PET-OMat-S (machine-learned potential) predicts that Ag2 H1 P1 S4 [#1] has an E_form of -0.19 eV/atom. AM05 predicts that Ir4P5N3 [P1] (remark: doubtful: it includes the strain energy of another functional's geometry) has an E_form of -0.26 eV/atom. optB86b-vdW predicts that titanium cobalt silicide (TiCoSi4) [#166] (remark: doubtful: it includes the strain energy of another functional's geometry) has an E_form of -0.40 eV/atom. DFT-PBEsol predicts that calcium lanthanum silver telluride (CaLaAgTe3) [#11] has an E_form of -1.23 eV/atom. DFT-PBEsol predicts that the Tb-Co-Al compound Tb2Co2Al [#71] has an E_form of -0.39 eV/atom. DFT-r2SCAN predicts that ZnGeN2 [I-42d] (remark: doubtful: two programs disagree under PBEsol) has an E_form of -0.37 eV/atom. vdW-DF-C09 gives Nb2 S11 Se1 Ta2 [#6] (remark: doubtful: it includes the strain energy of another functional's geometry) an E_form of -1.21 eV/atom. DFT-PBEsol gives the Ca-Cu-Zn-Ag compound Ca3Cu7ZnAg [#166] an E_form of -0.13 eV/atom. rMS-RPBEl predicts that calcium magnesium hafnium nitride (CaMg2Hf9N3) [#164] (remark: doubtful: it includes the strain energy of another functional's geometry) has an E_form of -0.45 eV/atom. MACE-MPA-0 (machine-learned potential) predicts that Ba1 Cu1 O7 Si2 Sr1 [#4] has an E_form of -2.71 eV/atom. PET-MAD-S 1.6 (machine-learned potential) gives iridium trifluoride [#167] an E_form of -1.54 eV/atom. As measured, it has a formation enthalpy of -1013 kJ/mol for Ir2F6 (0 K). N12 gives Al2 Ga1 Ge2 Rh1 Sc3 [#38] (remark: doubtful: it includes the strain energy of another functional's geometry) an E_form of -0.91 eV/atom. DFT-HSE06 gives H1 O1 S1 Y1 [#11] an E_form of -2.23 eV/atom. PET-OMAD-S (machine-learned potential) gives Cd2 S2 Se2 Sn1 [#1] an E_form of -0.48 eV/atom. DFT-HSE06 gives the Co-Ni-Ir-Al compound Co2NiIr2Al5 [#8] an E_form of -0.86 eV/atom. r2SCAN+rVV10 gives yttrium tantalum iridium antimonide (YTaIr2Sb2) [#31] (remark: doubtful: it includes the strain energy of another functional's geometry) an E_form of -0.88 eV/atom. vdW-DF-cx gives yttrium copper hafnium nitride (YCuHf2N4) [#63] (remark: doubtful: it includes the strain energy of another functional's geometry) an E_form of -1.72 eV/atom. r2SCAN+rVV10 predicts that C15 LaCo2 [#227] has an E_form of 0.08 eV/atom. r2SCAN+rVV10 gives an atomically thin sheet of nickel bismuth fluoride (NiBi2F8) [#12] (1 layer thick) (remark: not the ground state) an E_form of -2.37 eV/atom. PET-OMAD-S (machine-learned potential) predicts that Sb1 Sc1 Se1 Te2 [#12] (remark: doubtful: it includes the strain energy of another functional's geometry) has an E_form of -0.79 eV/atom. BEEF-vdW predicts that C1 Cr2 N3 W2 [#187] (remark: doubtful: it includes the strain energy of another functional's geometry) has an E_form of -0.14 eV/atom. BLYP predicts that zinc gallium aluminum oxide (ZnGaAlO4) [#74] (remark: doubtful: it includes the strain energy of another functional's geometry) has an E_form of -2.21 eV/atom. HSE06+D3(BJ) predicts that iron telluride (Fe2Te) [#164] (remark: doubtful: it includes the strain energy of another functional's geometry) has an E_form of -0.06 eV/atom. DFT-HSE06 gives the Sr-Ag-Bi compound SrAgBi [#186] (remark: doubtful: it includes the strain energy of another functional's geometry) an E_form of -0.70 eV/atom.